Simulation summary

1. In2Pt2CdMg (No. 115), under biaxial strain of +1% in the (001) plane: DFT-r2SCAN a 4.548 angstrom, c-axis length 6.254 angstrom, crystal density 9.709 g/cm³, mean distance to the closest neighbouring atom 2.753 angstrom, distance from cadmium to the closest atom in its first coordination shell 2.780 angstrom, largest Cd–ligand distance in the first coordination shell 2.780 angstrom
2. delafossite silver aluminium oxide (No. 166), uniaxially strained by -2.25% along [1-100], zero transverse strain: WC computed Eg 1.43 eV [lab value: unstrained AgAlO2 (R-3m): optical gap = 3.6 eV (powder, diffuse reflectance)]
3. CdHg2ZnTe4 (Pmm2): DFT-HSE06 computed smallest direct gap 0.768 eV, direction-averaged hole mass mh (harmonic mean) 0.134 m0
4. ZnMgO2 (No. 156): DFT-r2SCAN crystal density 4.273 g/cm³, mean distance to the closest neighbouring atom 1.971 angstrom, a 3.262 angstrom, c-axis length 5.130 angstrom, minimum pair distance r_min around Zn sites 1.982 angstrom
5. WTi2 (No. 139), +3% equibiaxial strain in (001), other strain components zero: EAM (force field) strain energy 37.74 meV/atom, half-trace of the in-plane stress tensor (compression negative) 11.27 GPa
6. rock-salt CaTe (Fm-3m), +4.5% biaxial strain in the (110) plane, other dimensions held: DFT-HSE06 computed Eg 2.43 eV [lab value: unstrained CaTe (Fm-3m): optical gap = 4.1 eV]
7. CdAuNi2 (No. 123), uniaxial strain ∥ [100]: +1%: DFT-r2SCAN computed Eg 0.00 eV
8. Al6InAg3 (No. 164): SevenNet-l3i5 (machine-learned potential) (remark: doubtful: it relaxed to a cell whose proportions differ from the given one's by over 8%) C11 87.20 GPa, C12 74.76 GPa, C13 67.42 GPa, C33 107.7 GPa, C44 -3.60 GPa
9. B2PSb (R3m), +2% uniaxial strain along [11-20]: optB88-vdW average volume per atom 15.3 Å³ per atom
10. Ni4Mn3Co (No. 123): DFT (LDA) (remark: not the ground state) magnetic moment per atom 0.85 μB per atom
11. In2Fe (No. 69), cell parameters taken from FeSn2: DFT-r2SCAN magnetic moment per atom 0.00 μB per atom
12. Al2BAs2Sb (Imm2): r2SCAN-L average volume per atom 21.4 Å³ per atom
13. PdSrH4 (No. 71), +1.5% [001]/[100] shear strain: HSEsol computed smallest direct gap 3.173 eV, strain energy 0.093 meV/atom, shear stress component 0.167 GPa
14. In7N2P4As (No. 160): DFT-r2SCAN (remark: without LO-TO splitting) top zone-centre optical mode 516 cm-1
15. Y3RuNi2 (P4/mmm): DFT-r2SCAN formation energy from the elements -0.36 eV per atom
16. Ca4P2HI (No. 166): r2SCAN+SOC electron band mass 0.60 m0